First-principles data

Calculations on AlRu$_2$Nb [P4/mmm] with PET-OMAD-S (machine-learned potential) yield an average volume per atom of 14 Å³ per atom. Experiment gives AlRu2Nb (Fm-3m) a volume of 14.43 Å³/atom (diffraction).
Calculations on Co$_2$Si [Pnma] with SevenNet-0 (machine-learned potential) yield an average volume per atom of 11 Å³ per atom. Experiment gives it a volume of 10.89 Å³/atom (diffraction).
Calculations on AlSc$_2$YN$_4$ [P2/m] with MACE-MPA-0 (machine-learned potential) yield an average volume per atom of 12 Å³ per atom.
Calculations on ordered GaTe$_{0.5}$Se$_{0.5}$ [R3m] with PET-MAD-S 1.6+D3(BJ) (machine-learned potential) yield an average volume per atom of 27 Å³ per atom.
With r2SCAN meta-GGA, we obtain for ordered TiSi$_{0.5}$Ge$_{0.5}$ [C2/m] an average volume per atom of 15 Å³ per atom.
Calculations on BP [P6$_3$/mmc] with DFT-LDA yield an average volume per atom of 15 Å³ per atom. When BP (F-43m) is measured, the volume is 11.68 Å³/atom (diffraction).
Calculations on elpasolite InAgCs$_2$Cl$_6$ with GGA-PBE yield an average volume per atom of 30 Å³ per atom. In experiments on it, the volume is 28.68 Å³/atom (213 K, diffraction).
With GGA-PBEsol, we obtain for ordered SrHf$_{0.5}$Ti$_{0.5}$O$_3$ [Amm2] an average volume per atom of 13 Å³ per atom.
Calculations on phi-In$_2$Ag with GGA-PBE yield an average volume per atom of 23 Å³ per atom. Experiment gives it a volume of 22.17 Å³/atom (diffraction).
With PET-OMat-S (machine-learned potential), we obtain for HfTiGeSi3 [C2] an average volume per atom of 16 Å³ per atom.
With GGA-PBEsol, we obtain for chlorargyrite (AgCl) an average volume per atom of 20 Å³ per atom. Experiment gives it a volume of 21.33 Å³/atom (diffraction).
Calculations on FeB-type HfSi with GGA-PBEsol yield an average volume per atom of 17 Å³ per atom. When it is measured, the volume is 16.97 Å³/atom (diffraction).
Calculations on GeSiN$_2$O [Cc] with MACE-MPA-0 (machine-learned potential) yield an average volume per atom of 13 Å³ per atom.
Calculations on ordered ZnS$_{0.4}$Se$_{0.6}$ [I$\bar{4}$m2] with PET-OMAD-S (machine-learned potential) yield an average volume per atom of 21 Å³ per atom.
Calculations on Fe$_4$WHf [P6$_3$mc] with GGA-PBEsol (remark: doubtful) yield an average volume per atom of 12 Å³ per atom.
With AM05, we obtain for Hf$_4$PbSnBa$_2$O$_{12}$ [Pmm2] an average volume per atom of 14 Å³ per atom.
Calculations on Pd$_3$Sb$_2$Se$_2$ [C2/m] with PET-OMAD-S (machine-learned potential) yield an average volume per atom of 20 Å³ per atom.
Calculations on ordered Al$_{0.25}$In$_{0.25}$Ga$_{0.5}$Sb [Pm] with MACE-MPA-0 (machine-learned potential) yield an average volume per atom of 31 Å³ per atom.
Calculations on PbSnO$_2$ [P4mm] with PET-OMat-S+D3(BJ) (machine-learned potential) yield an average volume per atom of 18 Å³ per atom.
With PET-OMat-S (machine-learned potential), we obtain for Ga2Al2Bi3As [Fmm2] an average volume per atom of 31 Å³ per atom.
Calculations on In2Al2P3As [Cm] with GGA-PBE yield an average volume per atom of 24 Å³ per atom.
With GGA-PBEsol, we obtain for ordered In$_{1.5}$Ga$_{0.5}$O$_3$ [R3] an average volume per atom of 12 Å³ per atom.
Calculations on TiAg3 [Pm-3m] with PET-OMat-S (machine-learned potential) yield an average volume per atom of 18 Å³ per atom.
With r2SCAN meta-GGA, we obtain for MoTi$_3$Zr$_2$N$_6$ [Cm] an average volume per atom of 10 Å³ per atom.
With GGA-PBE, we obtain for Mn [Fm-3m] an average volume per atom of 11 Å³ per atom. In the lab, Mn (I-43m) shows a volume of 12.20 Å³/atom (diffraction).
Calculations on 3C-SiC with PET-OMAD-S (machine-learned potential) yield an average volume per atom of 10 Å³ per atom. Measurements on SiC (F-43m) find a volume of 10.35 Å³/atom (diffraction).
Calculations on β-Sn$_3$N$_4$ with PET-OMAD-S (machine-learned potential) yield an average volume per atom of 17 Å³ per atom.
Calculations on MoWNb [Fmm2] with GGA-PBE yield an average volume per atom of 17 Å³ per atom.
With GGA-PBEsol, we obtain for Pt an average volume per atom of 15 Å³ per atom. Measurements on it find a volume of 15.08 Å³/atom (diffraction).
Calculations on Cd$_2$Ba$_3$Sb$_4$ [C2/m] with PET-OMat-S (machine-learned potential) yield an average volume per atom of 36 Å³ per atom. Experiment gives Cd2Ba3Sb4 (C2/m) a volume of 34.31 Å³/atom (120 K, diffraction).
With GGA-PBE, we obtain for PtSnZr$_2$S$_8$ [C2/m] an average volume per atom of 23 Å³ per atom.
Calculations on SiSn [Amm2] with PET-OMAD-S (machine-learned potential) yield an average volume per atom of 27 Å³ per atom.